Simulation summary

Task: estimate the rev-vdW-DF2 result for wurtzite-stannite Cu₂CdGeS₄ [Pmn2₁].
Answer: a-axis length 7.722 Å, lattice parameter b 6.562 Å and unit-cell parameter c 6.320 Å
Measurements on it find a = 7.692, b = 6.555, c = 6.299 Å (diffraction, on the paper's own axes).

Task: estimate the DFT (PBE) result for CsSmGeSe₄ [P2₁2₁2₁].
Answer: a-axis length 6.873 Å, lattice parameter b 7.180 Å and unit-cell parameter c 18.824 Å
Experimentally, it has a = 6.707, b = 7.067, c = 18.334 Å (298 K, diffraction, on the paper's own axes).

Task: estimate the HSE06 hybrid DFT result for tetragonal Na₃PS₄ [P4̄2₁c].
Answer: a-axis length 6.974 Å and unit-cell parameter c 7.118 Å
Experiment gives it a = 6.954, c = 7.088 Å (298 K, powder XRD).

Task: estimate the DFT (PBE) result for CaZn₂P₂ [P3̄m1].
Answer: a-axis length 4.044 Å and unit-cell parameter c 6.836 Å
In the lab, it shows a = 4.038, c = 6.836 Å (trigonal P-3m1 Zintl phase, powder X-ray diffraction refinement).

Q: What does r2SCANh give for CdI2-type TiCl₂ [P3̄m1]?
A: The a-axis length is 3.675 Å and the unit-cell parameter c is 6.097 Å.
When it is measured, a = 3.561, c = 5.875 Å.

Task: estimate the DFT (PBEsol) result for Ba₂YGaTe₅ [Cmc2₁].
Answer: a-axis length 4.445 Å, lattice parameter b 20.028 Å and unit-cell parameter c 13.836 Å
As measured, it has a = 4.441, b = 20.035, c = 14.053 Å (153 K, diffraction, on the paper's own axes).

Q: What does r2SCAN+rVV10 give for KSbSe₂ [P1̄]?
A: The a-axis length is 6.435 Å, the lattice parameter b is 6.435 Å, the unit-cell parameter c is 12.427 Å, the angle between the b and c axes is 99.34 °, the beta is 99.13 ° and the lattice angle γ is 103.32 °.

Task: estimate the r2SCAN+rVV10 result for cubic Gd₂O₃.
Answer: a-axis length 10.768 Å
Experiment gives Gd2O3 (Ia-3) a = 10.811 Å (293 K, diffraction).